{"compound": "orthorhombic BiTeTh", "space_group": "Cmcm, No. 63", "method": "r2SCAN+rVV10", "mass per unit volume [g/cm^3]": 9.51, "formation energy with respect to competing phases [meV atom⁻¹]": 23, "cohesive energy [eV/atom]": 4.87, "DOS at the Fermi level [per eV per atom]": 0.11}
{"compound": "hexagonal K2NiP", "space_group": "P-6m2, No. 187", "method": "r2SCAN+rVV10", "charge-current spin polarization Pj (majority spin positive) [%]": 0.0, "rms Fermi velocity [10⁵ m/s]": 6.27, "lowest Drude plasma frequency in any crystal direction [eV]": 0.67, "ρλ figure of merit [10⁻¹⁶ Ω m²]": 25.6, "ρ0λ along the optimal transport axis [10⁻¹⁶ Ω m²]": 8.8, "resistivity scaling figure of merit ρ0 × λ (worst axis) [10⁻¹⁶ Ω m²]": 690.0}
{"compound": "LiPt2Ga4", "space_group": "R-3m", "method": "r2SCAN", "mass per unit volume [g/cm^3]": 10.31, "formation energy with respect to competing phases [meV atom⁻¹]": -13, "cohesive energy [eV/atom]": 4.13, "DOS at the Fermi level [per eV per atom]": 0.32}
{"compound": "orthorhombic BLi2", "space_group": "Cmcm, No. 63", "method": "r2SCAN, from the optical spectrum", "ħω_p (Drude) [eV]": 4.74}
{"compound": "orthorhombic O8PbSi3", "space_group": "Immm, No. 71", "method": "r2SCAN", "largest principal effective mass of holes [m₀]": 2.23, "VB1–VB2 splitting at the VBM [eV]": 0.59, "minimum CB to CB+1 separation ΔE_min around the CBM [eV]": 2.16, "closest approach in energy of the top valence band to the next lower band around the VBM [eV]": 0.34, "abs(Ec↑ − Ec↓) [eV]": 0.00, "depth of the highest opposite-spin valence state below the valence band maximum [eV]": 0.00}
{"compound": "tetragonal HfN4ScTi2", "space_group": "P4/mmm, No. 123", "method": "r2SCAN", "magnetic moment [μB/atom]": 0.00}
{"compound": "monoclinic lutetium orthotantalate (LuTaO4)", "space_group": "P2_1, No. 4", "method": "HSE06", "calculated direct band gap [eV]": 4.95}
{"compound": "tetragonal P2Pd2Ra", "space_group": "P4/mmm, No. 123", "method": "r2SCAN", "r2SCAN resistivity of a square wire of width 8 nm at room temperature [uOhm cm]": 27.8}
{"compound": "RuCu2Be3", "space_group": "P-3m1", "method": "anisotropic Eliashberg theory in PBEsol", "superconducting transition temperature from anisotropic Eliashberg theory [K]": 2.0}
{"compound": "tetragonal BiCr2NaO8", "space_group": "I-4m2, No. 119", "method": "G0W0 with spin-orbit coupling", "calculated bandgap energy [eV]": 3.98}
{"compound": "tetragonal ordered Mg0.5Zn0.5PtSn", "space_group": "P-4m2, No. 115", "method": "PBEsol", "average volume per atom [Å3/atom]": 19.9}
{"compound": "hexagonal CuScSi", "space_group": "P6_3mc, No. 186", "method": "anisotropic Eliashberg theory in PBEsol", "superconducting transition temperature from anisotropic Eliashberg theory [K]": 0.0}
{"compound": "PrTbO2Te", "space_group": "P4/mmm", "method": "r2SCAN", "remark": "4f moments left out", "magnetic moment [μB/atom]": 0.00}
{"compound": "orthorhombic AuCsSe", "space_group": "Cmcm, No. 63", "method": "HSE06", "calculated bandgap energy [eV]": 2.60}
{"compound": "orthorhombic sodium aluminum tetrafluoride (NaAlF4)", "space_group": "Pnma, No. 62", "method": "r2SCAN", "formation energy from the elements [eV/atom]": -3.57}
{"compound": "hexagonal AgSbSr", "space_group": "P6_3/mmc, No. 194", "method": "r2SCAN+rVV10", "mass per unit volume [g/cm^3]": 6.27, "formation energy with respect to competing phases [meV atom⁻¹]": -96, "cohesive energy [eV/atom]": 3.51}
{"compound": "cubic AuInZn", "space_group": "F-43m, No. 216", "method": "r2SCAN", "magnetic moment [μB/atom]": 0.00}
{"compound": "matlockite lead fluorochloride", "method": "PBEsol", "average volume per atom [Å3/atom]": 19.8, "measured": "volume = 20.31 Å³/atom (diffraction)"}
{"compound": "monoclinic CoO3Sr2", "space_group": "C2/m, No. 12", "method": "r2SCAN", "remark": "the magnetic order is undecided", "FM stabilisation energy against the most favourable competing order [meV per magnetic atom]": 1}
{"compound": "tetragonal Br2H2Hf", "space_group": "P-4m2, No. 115", "method": "optB86b-vdW", "calculated bandgap energy [eV]": 1.57}
{"compound": "rhombohedral bismuth fluoride (BiF3)", "space_group": "R-3, No. 148", "method": "r2SCAN, of the electrons alone, at long wavelengths", "n_max − n_min": 0.114, "refractive index": 1.755, "measured": "BiF3 (phase not stated): refractive index = 1.74 (at 589 nm)"}
{"compound": "orthorhombic BrCl2Li2Na", "space_group": "Cmc2_1, No. 36", "method": "HSE06", "calculated bandgap energy [eV]": 6.21}
{"compound": "cubic AlPtTa", "space_group": "F-43m, No. 216", "method": "HSE06", "formation energy from the elements [eV/atom]": -0.83}
{"compound": "trigonal BF2NaSc2", "space_group": "P-3m1, No. 164", "method": "r2SCAN", "average volume per atom [Å3/atom]": 13.9}